DFT results

Calculations on HfTa2TiO8 [Pm] (at 8 GPa) with r2SCAN meta-GGA yield a V/N of 11.4 A^3/atom. Calculations on Ti4Ta3VC8 [C2/m] with PET-OMAD-S (machine-learned potential) yield a V/N of 10.2 A^3/atom. Calculations on Zr3O [No. 167] with SevenNet-0 (machine-learned potential) yield a V/N of 18.3 A^3/atom. As measured, it has a volume of 17.83 Å³/atom (diffraction). With DFT (PBEsol), we obtain for rock-salt BaO [No. 225] a V/N of 21.2 A^3/atom. Calculations on WSeO6 [No. 4] with PET-OMat-S (machine-learned potential) yield a V/N of 13.6 A^3/atom. With MACE-MPA-0 (machine-learned potential), we obtain for FeSb2 [No. 140] (-0.5% [001] uniaxial strain) a V/N of 19.9 A^3/atom. In the lab, unstrained FeSb2 (Pnnm) shows a volume of 20.32 Å³/atom (diffraction). Calculations on InBNSb [No. 156] with DFT (PBEsol) yield a V/N of 17.2 A^3/atom. Calculations on CSi7 [No. 38] (-0.5% [010] uniaxial strain) with GFN1-xTB (tight binding) yield a V/N of 19.0 A^3/atom.